We ran AM05 on NaSrHfBiO6 (F-43m) and found that its volume is 13.9 Å³/atom.

When SrCaIn2Al2Te8 (P422) is calculated with r²SCAN, the density is 4.874 g/cm³, the mean distance to the nearest neighbour is 2.787 Å, the lattice constant a is 8.319 Å, the lattice constant c is 7.051 Å and the mean distance from the Ca site to its 8 nearest neighbours is 3.429 Å.

When Ce2Pt4ZnPb3 (P-4m2) is calculated with PBEsol, the density of states within about 0.2 eV of the Fermi level is 2.459 states/eV per atom, the spin polarisation near the Fermi level is 66.62 % and the largest spin moment on one atom is 0.572 μB.

We ran HSE06 on CsRbNiI5 (Imm2) and found that its density is 4.114 g/cm³, its mean distance to the nearest neighbour is 2.957 Å, its lattice constant a is 8.329 Å, its lattice constant b is 8.408 Å, its lattice constant c is 10.51 Å and its mean distance from the I site to its first shell of neighbours is 2.625 Å.

We ran rVV10 on TiMnFePt (F-43m) (biaxially strained by +1.5% in the (001) plane) and found that its volume is 14.3 Å³/atom.

When BaDyO6I (P312) is calculated with SCAN+rVV10, the largest spin moment on one atom is 4.895 μB.

We ran r²SCAN on palmierite-type strontium orthovanadate (uniaxially strained by -0.75% along [1-100]) and found that its lattice constant a is 5.590 Å, its lattice constant c is 20.20 Å, its density is 4.468 g/cm³, its mean distance to the nearest neighbour is 1.888 Å, its shortest distance from O to its first shell of neighbours is 1.699 Å and its longest distance from O to its first shell of neighbours is 1.717 Å. Measurements on unstrained Sr3V2O8 (R-3m) find a = 5.621, c = 20.1 Å (diffraction).

When C8H4N2S2 (P21/c) (4 GPa) is calculated with r2SCAN+D3(BJ), the volume is 9.8 Å³/atom. In the lab, C8H4N2S2 (P21/c) at ambient pressure shows a volume of 11.69 Å³/atom (153 K, diffraction).